Calculated properties

At the r2SCAN, static, by perturbation theory level, triclinic SnHPO3·H2O [P1, #1] shows a static Kurtz–Perry effective NLO coefficient d_KP of 1.71 pm/V and a maximum co-polarised NLO coefficient d in the static limit of 3.12 pm/V. According to r2SCAN, tetragonal Mn2BeSi2O7 [P-421m, #113] has a largest atomic magnetic moment of 4.30 Bohr magnetons, a magnetisation μ_0M of 0.00 T and an energy gain of the FM state over the most stable alternative spin configuration of -5 meV per magnetic atom. At the HSE06 level, Th2N2S [P-3m1] shows an average volume per atom of 19 Å3/atom. At the r2SCAN, for the best-conducting or the mean polarisation level, orthorhombic Th3CSb [Cmcm, #63] shows a lowest plasmon energy for the most conductive or the average polarisation of 14.70 eV. According to r2SCAN, orthorhombic TlAg2Ca [Pmma, #51] has a D_calc of 8.11 g/cm3, an E_compound − E_competing phases of 15 meV atom⁻¹, an atomisation energy per atom of 2.73 eV per atom and a DOS at the Fermi level of 0.39 per eV per atom. According to r2SCAN, Cs4MgIBr5 [Cc] has an average volume per atom of 43 Å3/atom. According to PBE, tetragonal ZnSrBa [I4mm, #107] has a D_calc of 3.98 g/cm3, an E_compound − E_competing phases of 3 meV atom⁻¹, an atomisation energy per atom of 1.67 eV per atom and a DOS at the Fermi level of 1.01 per eV per atom. According to r2SCAN+rVV10, rhombohedral ZnCdSe2 [R3m, #160] has an average volume per atom of 25 Å3/atom. At the HSE06 level, orthorhombic PbCa3S4 [Cmmm, #65] shows a formation energy from the elements of -1.9 eV per atom. According to r2SCAN+rVV10, tetragonal RuLuC [P42/mmc, #131] has a D_calc of 10.39 g/cm3, an E_compound − E_competing phases of 108 meV atom⁻¹, an atomisation energy per atom of 6.66 eV per atom and a DOS at the Fermi level of 0.47 per eV per atom. According to r2SCAN+rVV10, for the best-conducting or the mean polarisation, trigonal Pt3CoK2Te6 [P-3m1, #164] has a lowest plasmon energy for the most conductive or the average polarisation of 12.30 eV. At the HSE06 level, monoclinic InTeCl [C2/m, #12] shows a calculated E_gap of 1.6 eV. At the r2SCAN+rVV10 level, RaZnCl4 [I41/a] shows a formation energy from the elements of -2.2 eV per atom. At the r2SCAN level, Nb5Sb4 [I4/m] shows a current spin polarisation (positive for majority spin) of 0.0 %, a smallest unscreened plasma frequency for any polarisation direction of 2.53 eV, a max. eigenvalue of the ω_p tensor of 2.98 eV, a ρλ product of 25.6 10⁻¹⁶ Ω m², a resistivity–mean free path product along the most favorable axis of 20.2 10⁻¹⁶ Ω m² and a (ρλ)_max (worst axis) of 29.5 10⁻¹⁶ Ω m². According to HSE06, Ag2BrCl [P4/mmm] has a calculated minimum direct band gap of 4.16 eV. At the PBEsol level, rhombohedral TaLiO2 [R3m, #160] shows a piezoelectric coefficient e_33 along the direction of its maximum of 0.97 C/m2, a d_33,max of 12.5 pC/N, a maximum piezoelectric voltage constant g_33 of 88.7 mV m/N, a largest shear component of the piezoelectric tensor d_ij of 29.0 pC/N, a piezoelectric d coefficient for hydrostatic loading of 0.7 pC/N and a maximum electromechanical coupling coefficient k_t² of 2.5 %. According to r2SCAN, SrCaHg2 [P4/mmm] (no spin) has a formation energy from the elements of -0.6 eV per atom. According to r2SCAN, trigonal CuLuS2 [P3m1, #156] has a D_calc of 6.48 g/cm3, an E_compound − E_competing phases of -19 meV atom⁻¹ and an atomisation energy per atom of 5.09 eV per atom. At the HSE06 level, monoclinic RbTe4 [P21/c, #14] shows a calculated E_gap of 0.8 eV. According to r2SCAN, SnIrSe [P21/c] has a D_calc of 10.59 g/cm3, an E_compound − E_competing phases of 11 meV atom⁻¹ and an atomisation energy per atom of 4.74 eV per atom. According to linear response in PBEsol, orthorhombic HgAg2 [Immm, #71] has an electron-phonon interaction constant λ of 0.28. At the r2SCAN level, monoclinic BeNaF3 [P21/c, #14] shows a high-frequency dielectric constant of 1.78. According to DD-r2SCANH with spin-orbit coupling, orthorhombic AgSbF4 [C2221, #20] has a lowest direct band-to-band transition energy minus band gap in DD-r2SCANH of 0.28 eV. At the HSE06 level, Tl3BO3 [P63/m] shows a calculated minimum direct band gap of 2.23 eV and a calculated SOC-corrected band gap of 2.07 eV. At the PBEsol level, CaThGa4 [P6/mmm] shows a formation energy from the elements of -0.6 eV per atom. At the r2SCAN level, Hf2SiO6 [Imm2] shows a D_calc of 8.00 g/cm3, an E_compound − E_competing phases of 284 meV atom⁻¹ and an atomisation energy per atom of 7.11 eV per atom. According to r2SCAN+rVV10, monoclinic Al2MgS4 [C2/m, #12] has an average volume per atom of 18 Å3/atom. Experimentally, Al2MgS4 (Pnma) has a volume of 19.10 Å³/atom (diffraction). At the r2SCAN+rVV10 level, orthorhombic SeO2 [Pmc21, #26] shows a D_calc of 3.96 g/cm3, an E_compound − E_competing phases of 51 meV atom⁻¹ and an atomisation energy per atom of 3.50 eV per atom. As measured, SeO2 (downeyite, P42/mbc) has a density of 4.161 g/cm³ (X-ray). At the r2SCAN+rVV10 level, hexagonal Sn6HgBa4 [P-6m2, #187] shows an average volume per atom of 36 Å3/atom. At the r2SCAN+rVV10 level, orthorhombic AlBe2AsSe2 [Pmn21, #31] shows a density of states effective mass of holes m_dh of 1.12 m0, a vertical energy spacing from the valence band edge to the next band below of 1.01 eV and a smallest separation ΔE_min to the next band for near-edge hole states of 0.60 eV. According to r2SCAN+rVV10, monoclinic InBi2S4Cl [C2/m, #12] has a min. optical phonon freq. (Γ point) of 38 cm^-1, a highest phonon frequency at Γ with the non-analytical term correction of 300 cm^-1 and a mean polar phonon frequency of 87 cm^-1. According to r2SCAN+rVV10, hexagonal Al3YC3 [P63/mmc, #194] has an electron effective mass m* of 0.32 m0.